DFT (r2SCAN) run on NiTi, (010) film, about 10 Å thick finished: work function = 4.35 eV
DFT (PBE) run on (010) AlAs2Ga2Sb surface in Cm, monoclinic, 8.4 Å film finished: mean distance to the nearest neighbour = 2.509 Å, distance between the film's outermost nuclei = 7.067 Å, shortest distance between two atoms = 2.454 Å
WC run on (010) AgCu2Sn surface in P2_1/m, monoclinic, 8.9 Å film (remark: doubtful: it includes the strain energy of another functional's geometry) finished: surface energy = 0.97 J/m²
DFT (PBE) run on Cd2HgS3 in P3m1, neutral Cd vacancy (site 1 of 4), 36-atom cell (remark: doubtful) finished: net spin moment of the cell = 0.475 μB, largest spin moment on one atom = 0.136 μB
DFT (PBE) run on SiC in Imm2 finished: volume = 11.4 Å³ per atom [measured: SiC (R3m): volume 10.36 Å³/atom (diffraction)]
AM05 run on Cs4I12PbSn3 in I4/m, tetragonal (remark: doubtful: it includes the strain energy of another functional's geometry) finished: energy of mixing from CsSnI3 and CsPbI3 in the P4/mbm structure = 0.626 meV/atom
DFT (r2SCAN) run on (0001) hcp rhodium surface, 10.8 Å film finished: work function = 5.21 eV [measured: Rh (phase not stated): work function 4.8 eV (polycrystal, from Richardson plot, thermionic emission)]
DFT-LDA run on (110) zincblende cadmium selenide surface, 6.5 Å film finished: surface energy = 0.50 J/m²
DFT (PBE) run on (11-20) GaHSiSr surface in P3m1, trigonal, 6.3 Å film finished: work function = 3.88 eV
DFT (PBEsol) run on TiSi3O8 in Immm, N substituting for O (site 2 of 3), 1 in 24 (remark: doubtful) finished: largest spin moment on one atom = 0.274 μB
DFT (PBEsol) run on (010) Si4TiZr surface in Amm2, orthorhombic, 9.0 Å film finished: density of states within about 0.2 eV of the Fermi level = 0.499 states/eV per atom
rev-vdW-DF2 run on MgTe3Zn2 in Cm, monoclinic, neutral Te vacancy (site 1 of 6), 36-atom cell, from the pure elements (remark: doubtful: it includes the strain energy of another functional's geometry) finished: defect formation energy = 2.88 eV
DFT (PBE) run on (001) strontium iodide surface in Pnma, orthorhombic, 12.8 Å film finished: electron affinity = 3.48 eV
PET-OMAD-S (machine-learned potential) run on GST124 in R3m, rhombohedral (remark: doubtful: it includes the strain energy of another functional's geometry) finished: energy of formation = -0.11 eV per atom [measured: GeSb2Te4 (phase not stated): formation enthalpy -0.136 eV/atom]
HSE03 run on antimony selenide, 2D sheet finished: ionization potential = 5.95 eV
DFT (PBE) run on AlIn3O6 in R3, rhombohedral finished: mean electron mass = 0.19 electron masses
DFT (PBEsol) run on CdMgS3SeZn2 in Cm, monoclinic finished: energy of formation = -0.86 eV per atom
DFT (r2SCAN) run on PbSiGe2 in P1, neutral Ge vacancy (site 3 of 4), 32-atom cell finished: density of states within about 0.4 eV of the Fermi level = 0.232 states/eV per atom
HSEsol run on Bi2Sb2Se3Te3, 2D sheet (remark: doubtful) finished: ionization potential = 6.03 eV
DFT (r2SCAN) run on Li3BS3 in Pnma, Si substituting for B, 1 in 4 finished: net spin moment of the cell = 1 μB, largest spin moment on one atom = 0.194 μB
DFT (PBEsol) run on (111) Ag3Ni surface in Pm-3m, cubic, 11.3 Å film finished: mean distance to the nearest neighbour = 2.714 Å, distance between the film's outermost nuclei = 9.092 Å, shortest distance between two atoms = 2.654 Å
DFT-LDA run on MoN6Nb5 in P-6m2, hexagonal, substitutional Bi impurity at the Nb site (site 3 of 3), 5% Bi finished: density of states within about 0.4 eV of the Fermi level = 0.302 states/eV per atom
DFT (PBE) run on KNaGe7 in P3m1 finished: volume = 22.5 Å³ per atom
WC run on CuPt3 in Pmmm, orthorhombic (remark: doubtful: it includes the strain energy of another functional's geometry) finished: energy of formation = -0.03 eV per atom
hybrid DFT (HSE06) run on CrTaO4 in Pmn21, (100) surface, 9.1 Å film finished: net moment = 0.50 μB per atom
RPBE run on NbO5V in Cm, monoclinic finished: calculated smallest direct gap = 2.016 eV
PET-OMAD-S (machine-learned potential) run on LaIn3 in Pm-3m finished: volume = 26.0 Å³ per atom
WC run on awaruite (FeNi3), (111) surface plane, 10.2 Å film finished: density of states within about 0.2 eV of the Fermi level = 0.857 states/eV per atom, spin polarisation near the Fermi level = -62.42 %, largest spin moment on one atom = 2.967 μB
DFT (PBE) run on orthorhombic cobalt ditelluride in Pnnm, orthorhombic finished: volume = 22.3 Å³ per atom [measured: volume 21.60 Å³/atom (diffraction)]
r²SCAN+rVV10 run on germanium monoxide in P4/nmm, tetragonal finished: volume = 13.6 Å³ per atom
EAM (force field) run on TaW2 in Fmmm, orthorhombic finished: volume = 16.4 Å³ per atom
DFT (PBE) run on Hf3S12Zr, 2D sheet finished: calculated band gap = 1.05 eV